1. Sc2Au2Zn3 [C2/m]: DFT (r2SCAN) unit-cell parameter a 9.481 angstrom, lattice parameter b 4.344 angstrom, c-axis lattice parameter 6.376 angstrom, ρ_calc 9.166 g/cm³, mean nearest-neighbour distance 2.629 angstrom, angle between the a and c axes of the conventional cell 110.2 deg
2. Mg6S5Se [C222]: DFT (r2SCAN) mean atomic volume 23.3 Å^3/atom
3. carbon oxysulfide [R3m], at 3 GPa: r2SCAN+D3(BJ) minimum optical phonon frequency ω_min at the Γ point (imaginary modes negative) 157.4 cm-1
4. NbPt [Pnma]: DFT (r2SCAN) formation energy per atom -0.62 eV atom⁻¹
5. tricalcium dinitride [P-3m1]: hybrid DFT (HSE06) mean atomic volume 17.2 Å^3/atom
6. MgRh4CoGa2 [P4/mmm], +2.4% shear strain between [001] and [110]: DFT (PBEsol) net spin moment 0.39 μB/atom
7. TiZrCoSi2 [C2/m]: PET-OMat-S (machine-learned potential) formation energy per atom -0.84 eV atom⁻¹
8. Sr4O3 [R-3m], at 4 GPa: DFT (r2SCAN) (remark: doubtful: two programs disagree under PBEsol) mean nearest-neighbour distance 2.550 angstrom
9. Sn3CdS4 [P-43m]: GW (G0W0 from HSE06) theoretical VBM–CBM gap 0.99 eV
10. TaPtSi [Pnma], -0.75% biaxial strain in the (001) plane: DFT (r2SCAN) mean atomic volume 15.0 Å^3/atom
11. CoPtNi2Si5 [P3m1]: DFT (LDA) density of states within about 0.2 eV of the Fermi energy 0.386 states/eV per atom
12. BePb3S2Se2 [R3m]: DFT (r2SCAN) formation energy per atom -0.51 eV atom⁻¹
13. SrMgAl3 [I-4m2]: DFT (LDA) mean atomic volume 22.3 Å^3/atom
14. SrCrO2 [P4/mmm], on the lattice of SrCuO2: v2-sregTM density of states within about 0.2 eV of the Fermi energy 0.651 states/eV per atom, mean Fermi speed 2.372 10⁵ m/s, degree of spin polarisation around E_F 75.28 %, maximum site-projected spin moment 2.698 Bohr magnetons
15. Ba2SnWS6 [Pmn21]: LAK (remark: doubtful: it includes the strain energy of another functional's geometry) formation energy per atom -1.25 eV atom⁻¹
16. wurtzite InP [P63mc], +0.75% shear strain between [0001] and [1-100]: hybrid DFT (HSE06) effective mass of electrons 0.09 mₑ [observed: InP (P63mc): electron mass = 0.078 m_e (nanostructure, along c, magneto-photoluminescence up to 29 T)]
17. MnAu3Ga [P21/m], spins ferromagnetic: hybrid DFT (HSE06) mean atomic volume 16.9 Å^3/atom
18. Ti3Pd2PtIn3 [P-62m], +2.4% uniaxial strain along [0001]: hybrid DFT (HSE06) net spin moment 0.30 μB/atom
19. Ga4Al4Se7S [P3m1], +4.5% biaxial strain in the (0001) plane, other dimensions held: rVV10 E_strained − E_unstrained 32.67 meV atom⁻¹, average in-plane stress (tensile positive) 4.135 GPa
20. BeCd4S5 [I-4]: DFT (PBEsol) effective mass of electrons 0.16 mₑ
21. Ta2BSe2 [R-3m]: r2SCAN+D3(BJ) density of states within about 0.2 eV of the Fermi energy 0.301 states/eV per atom
22. MoAsF6 [R-3]: r2SCAN50 maximum site-projected spin moment 2.666 Bohr magnetons, median optical transition energy 14.50 eV
23. SrMgYTaO6 [F-43m]: SCAN hole effective mass m_h* harmonically averaged over directions 1.157 mₑ
24. TiZnGa [P63/mmc]: vdW-DF3-opt2 (remark: doubtful: it includes the strain energy of another functional's geometry) formation energy per atom -0.35 eV atom⁻¹
25. ordered Al0.5Ga0.5N [P-3m1]: optPBE-vdW theoretical minimum direct energy gap 1.918 eV
26. YNi4Cd [F-43m], +1% biaxial strain in the (001) plane: DFT (r2SCAN) ρ_calc 8.466 g/cm³, mean nearest-neighbour distance 2.584 angstrom, minimum first-shell distance around Y 2.878 angstrom, maximum first-shell bond length around yttrium 3.029 angstrom, strain perpendicular to the (001) plane -0.970 %
27. Sc5Al3 [I4/mcm]: DFT (PBEsol) mean atomic volume 20.7 Å^3/atom
28. zincblende Si0.5Sn0.5: hybrid DFT (HSE06) (remark: doubtful) effective mass of electrons 0.26 mₑ
29. KRbCd2Ir2Cl12 [C2], -1% uniaxial strain along [100]: DFT (r2SCAN) (remark: doubtful) hole effective mass m_h* harmonically averaged over directions 2.976 mₑ
30. Cs2SbF6 [Fm-3m]: DFT (PBEsol) (remark: doubtful: the average over energy may be far from the value at the Fermi level itself, and can even change the other way) density of states within about 0.2 eV of the Fermi energy 0.508 states/eV per atom
31. BeZn5S4Te2 [P3m1]: hybrid DFT (HSE06) theoretical minimum direct energy gap 1.296 eV
32. V3Rh3Co2 [Immm]: DFT (PBEsol) net spin moment 0.09 μB/atom